First-principles data

## FeSe (P4/nmm), free-standing 2D crystal, 2-layer slab
rev-vdW-DF2 results
remark: doubtful
workfunction: 4.58 eV
experimental value: FeSe (P4/nmm): work function 5.05 eV (on the (001) face, by laser photoemission, on a cleaved crystal)

## CoSn2, slab cut parallel to the (101) plane, roughly 8 Å in thickness, outermost Sn sites occupied by Sc
DFT (LDA) results
workfunction: 4.05 eV

## FeN, slab cut parallel to the (110) plane, roughly 9 Å in thickness, outermost Fe sites occupied by Mn
DFT (LDA) results
workfunction: 5.39 eV

## MoPt2 (Immm), (001) surface, 4.1 Å film
DFT-PBEsol results
workfunction: 5.71 eV

## W3Mo2 (Fmmm), (010)-oriented surface, 8.9 Å thin film
RPBE results
workfunction: 4.34 eV

## RhAsI (P3m1), free-standing 2D crystal, 2-layer slab
DFT (LDA) results
remark: doubtful
workfunction: 4.67 eV

## LaB6 (Pm-3m), (110)-oriented surface, 11.7 Å thin film
DFT (LDA) results
workfunction: 5.09 eV
experimental value: work function 2.5 eV (single crystal, (110) face, 298 K, clean, photoelectron spectroscopy)

## TiWSi4 (F222), (110)-oriented surface, 6.1 Å thin film
DFT-PBE results
workfunction: 4.29 eV

## Zr2S2SeTe, neutral S vacancy (site 2 of 2) in a sheet, 36-atom cell
BLYP results
workfunction: 4.47 eV

## Zr3TaTe8 (P2/m), free-standing 2D crystal, 2-layer slab
PW91 results
workfunction: 4.65 eV

## MgO, (001) film, about 8 Å thick, with Ni for the outermost Mg
DFT-PBE results
workfunction: 4.47 eV

## MnPTe3, sheet
DFT-PBE results
workfunction: 4.47 eV

## Ti2CrN3 (Immm), (001)-oriented surface, 8.8 Å thin film
DFT-PBEsol results
workfunction: 3.40 eV

## Zr4AgCu (C2/m), (100)-oriented surface, 5.7 Å thin film
DFT (r2SCAN) results
workfunction: 3.81 eV

## LiHg3 (P63/mmc), (0001)-oriented surface, 9.4 Å thin film
rev-vdW-DF2 results
workfunction: 4.24 eV

## PdNiSi2 (Pmc21), (010)-oriented surface, 17.8 Å thin film
DFT (r2SCAN) results
workfunction: 4.29 eV

## L12 LaPd3 (Pm-3m), (111)-oriented surface, 4.8 Å thin film
DFT-PBEsol results
workfunction: 3.44 eV

## hexagonal NiS, (11-20)-oriented surface, 6.8 Å thin film
DFT-PBEsol results
workfunction: 5.00 eV

## GaBAsSb (R3m), (11-20) surface, 5.7 Å film
PBE+D3(BJ) results
workfunction: 4.92 eV

## NiCoO2 (R-3m), (11-20)-oriented surface, 4.2 Å thin film
DFT (r2SCAN) results
workfunction: 4.66 eV

## CaF2-type NiSi2, (111)-oriented surface, 6.2 Å thin film
DFT-PBE results
workfunction: 4.49 eV
experimental value: NiSi2 (Fm-3m): work function 5.03 eV

## W5Mo (Cmmm), (010)-oriented surface, 6.7 Å thin film
DFT-PBEsol results
workfunction: 4.93 eV

## Nb2AsP (Imm2), (100)-oriented surface, 8.5 Å thin film
WC results
workfunction: 4.33 eV

## TaNb2N3 (R32), (10-10)-oriented surface, 5.9 Å thin film
DFT-PBE results
workfunction: 4.09 eV

## Ge2SiC (R3m), (11-20)-oriented surface, 8.8 Å thin film
DFT (LDA) results
workfunction: 4.71 eV

## delta′-NbN, (10-10)-oriented surface, 5.1 Å thin film
DFT (r2SCAN) results
workfunction: 3.64 eV
experimental value: NbN (phase not stated): work function 3.92 eV

## Ti2VMoN2 (Imm2), (100)-oriented surface, 6.0 Å thin film
DFT (r2SCAN) results
workfunction: 3.59 eV

## CuAu-type NiPt, (110)-oriented surface, 17.1 Å thin film
rev-vdW-DF2 results
workfunction: 5.59 eV

## Ti2SO (Imm2), (010) surface, 9.2 Å film
DFT-PBEsol results
workfunction: 3.66 eV

## Mg2CdO3 (P-3m1), (10-10)-oriented surface, 5.3 Å thin film
DFT (LDA) results
workfunction: 2.99 eV

## Na (P63/mmc), (0001) surface, 12.4 Å film
r2SCAN+D3(BJ) results
workfunction: 3.02 eV
experimental value: Na (phase not stated): work function 2.75 eV (polycrystal or average over low-index faces)

## CuCrS2 (R3m), (11-20) surface, 5.2 Å film
DFT (r2SCAN) results
workfunction: 5.21 eV